Computed values

AlF3 [Pm-3m] was studied in PBE+D3(BJ), where its computed bandgap equals 7.48 eV. As measured, AlF3 (R-3c) has a band gap of 11.0 eV (approximate value).

Within PBE, the (111) facet of fcc Ni (t_film = 22.3 Å) is found to have a computed bandgap of 0.00 eV. As measured, bulk Ni (Fm-3m) has a band gap of 0 eV (a metal, no gap).

A slab cut parallel to the (111) plane of Li2Te (thickness of about 11 Å, with substitution of the outermost Li by In) was studied in HSE03, where its computed bandgap equals 2.04 eV.

Within revPBE, CoNiSi4 [R-3m] is found to have a computed bandgap of 0.00 eV.

A sheet of Bi2Te3 [R-3m] (2 layers) was studied in HSE06, where its computed bandgap equals 0.88 eV. As measured, Bi2Te3 (R-3m) has a band gap of 0.1 eV (film, 2 layers, Scanning tunnelling spectroscopy).

A 2D sheet of ZrSnTe10 was studied in HSE06, where its computed bandgap equals 0.00 eV.

Within HSE06@PBE, In2AlGaS6 [R3] is found to have a computed bandgap of 1.89 eV.

Li2CuMoWO8 [P1] was studied in PBE0, where its computed bandgap equals 4.09 eV.

NbWS4 [Pm] was studied in GFN1-xTB (tight binding), where its computed bandgap equals 0.00 eV.

The (11-20) surface of HfSn [R-3m] (8.0 Å film) was studied in PBEsol, where its computed bandgap equals 0.00 eV.

The (11-20) facet of AgCuCl2 [P3m1] (t_film = 3.9 Å) was studied in HSE06, where its computed bandgap equals 2.98 eV.

Within PBE, stishovite (SiO2) is found to have a computed bandgap of 5.40 eV. In the lab, it shows an optical gap of 8.75 eV (single crystal, 290 K, optical absorption threshold).

Within HSE06@PBE, a 2D sheet of InGaSe2 [P63mc] (2-layer-thick film) is found to have a computed bandgap of 1.68 eV.

Within LDA, the (10-10) surface of wurtzite CdSe [P63mc] (14.8 Å film) is found to have a computed bandgap of 0.92 eV. Experiment gives bulk CdSe (P63mc) a band gap of 1.8 eV (295 K).

vacancy-ordered double perovskite Cs2SnI6 was studied in r2SCANh, where its computed bandgap equals 0.76 eV.

Within PBEsol, a 2D sheet of SnSi3H is found to have a computed bandgap of 0.79 eV.

The (11-20) facet of GaAlSb2 [R3m] (t_film = 4.4 Å) was studied in revPBE, where its computed bandgap equals 1.27 eV.

The (110) facet of AlN [F-43m] (t_film = 15.5 Å) was studied in LAK, where its computed bandgap equals 3.29 eV. Experimentally, bulk AlN (zinc blende, F-43m) has a band gap of 5.34 eV (indirect).

Sc2Ni2Sn [P4/mbm] was studied in r2SCAN, where its computed bandgap equals 0.00 eV.

The (11-20) facet of CuPt-ordered GaAlAs2 (t_film = 12.1 Å) was studied in PBE+D3, where its computed bandgap equals 0.93 eV.

Within HSE06, CaTiO3 [R-3] is found to have a computed bandgap of 5.38 eV. Experimentally, CaTiO3 (Pnma) has a band gap of 3.4 eV (ceramic, approximate).

The (001) facet of orthorhombic PtGe (t_film = 15.2 Å) was studied in optB88-vdW, where its computed bandgap equals 0.00 eV. As measured, bulk PtGe (B31, Pnma) has a band gap of 0 eV (a metal, no gap).

Within PBE0@PBE, the (10-10) surface of wurtzite GaAs [P63mc] (10.4 Å film) is found to have a computed bandgap of 2.27 eV. Measurements on bulk GaAs (cubic, F-43m) find a band gap of 1.4 eV (298 K).

Bi2Te3-type In2Te3 was studied in r2SCAN+D3(BJ), where its computed bandgap equals 0.00 eV. Experimentally, In2Te3 (F-43m) has a band gap of 1.2 eV.

Within PBE, Ni6Al2In7 [R3] is found to have a computed bandgap of 0.00 eV.

Within PBE, a (111) film of Mo (about 10 Å thick, with W for the outermost Mo) is found to have a computed bandgap of 0.00 eV.

Within HSE06@PBE, a 2D sheet of BiSbSeTe2 [R3m] (3-layer-thick film) is found to have a computed bandgap of 0.49 eV.

The (100) surface of Ga2S2Se [Imm2] (3.7 Å film) was studied in PBE, where its computed bandgap equals 2.46 eV.

Within HSE06@PBE, the (001) facet of reidite (ZrSiO4) [I41/a] (t_film = 5.3 Å) is found to have a computed bandgap of 6.17 eV. When bulk ZrSiO4 (body-centred tetragonal, I41/amd) is measured, the band gap is 6.5 eV (approximate).

A 2D sheet of FeOCl-type ZrNBr (1-layer-thick film) was studied in LDA, where its computed bandgap equals 1.70 eV.

Within PBE0, ilmenite-type LiNbO3 is found to have a computed bandgap of 6.13 eV. Measurements on LiNbO3 (R3c) find an optical gap of 3.85 eV (single crystal, congruent composition, absorption edge at 322 nm).

Within r2SCAN, the (110) facet of rock-salt NaBr (t_film = 8.4 Å) is found to have a computed bandgap of 4.50 eV. In experiments on bulk NaBr (NaCl structure, Fm-3m), the band gap is 7.5 eV.